o-zirconium(IV) nitride | r²SCAN+D4 | net magnetization 0.00 μ_B/atom
rhombohedral Mg3WO6 in R-3, #148 | r²SCAN+U | net magnetization 0.00 μ_B/atom
orthorhombic Zn16Be16OTe31 in Imm2, #44 | HSEsol | net magnetization 0.00 μ_B/atom
orthorhombic SrICl in Pnma, #62 | r²SCAN+rVV10 | net magnetization 0.00 μ_B/atom
hcp Hf in P63/mmc | r²SCAN+rVV10 | net magnetization 0.00 μ_B/atom
YNiBC in P4/nmm | r²SCAN | net magnetization 0.00 μ_B/atom
trigonal CaAs2O6 in P-31m, #162 | HSE | net magnetization 0.00 μ_B/atom
KPt3Si in P4mm | r²SCAN | net magnetization 0.00 μ_B/atom
rhombohedral TiWC2 in R-3m, #166 | r²SCAN | net magnetization 0.00 μ_B/atom
rhombohedral Fe5Ge2 in R-3m, #166 | r²SCAN | net magnetization 1.80 μ_B/atom
orthorhombic ZnSn2O5 in Cmcm, #63 | HSE | net magnetization 0.00 μ_B/atom
TmNiGa4 in Cmcm | r²SCAN (remark: 4f moments left out) | net magnetization 0.00 μ_B/atom
rhombohedral In3Te4 in R-3m, #166 | rev-vdW-DF2 | net magnetization 0.00 μ_B/atom
hexagonal LaSiO3F in P-62c, #190 | HSE | net magnetization 0.00 μ_B/atom
triclinic Cr7(PO4)6 in P-1, #2 | r²SCAN+rVV10 (remark: the magnetic order is undecided) | net magnetization 0.11 μ_B/atom
rhombohedral NaGdO2 in R-3m, #166 | r²SCAN | net magnetization 0.00 μ_B/atom
rhombohedral La4N3 in R-3m, #166 | r²SCAN+D4 (remark: the magnetic order is undecided) | net magnetization 0.06 μ_B/atom
Tm2InTe in Cmcm | r²SCAN+rVV10 (remark: 4f moments left out) | net magnetization 0.00 μ_B/atom
Fe3Co3Si2 in Pmmm | r²SCAN | net magnetization 1.38 μ_B/atom [lab value: Fe1.5Co1.5Si (alloy, Fm-3m): saturation moment per atom 1.405 μB (1.8 K, SQUID magnetometry)]
RbAuO2 in Cmcm | r²SCAN | net magnetization 0.00 μ_B/atom
Ag8Al8TeS15 in C2 | r²SCAN | net magnetization 0.00 μ_B/atom
hexagonal Zr2S in P63/mmc, #194 | r²SCAN | net magnetization 0.00 μ_B/atom
orthorhombic SnVO4 in Cmmm, #65 | r²SCAN | net magnetization 0.17 μ_B/atom
tetragonal Fe7Al in I4/mmm, #139 | r²SCAN+rVV10 | net magnetization 2.19 μ_B/atom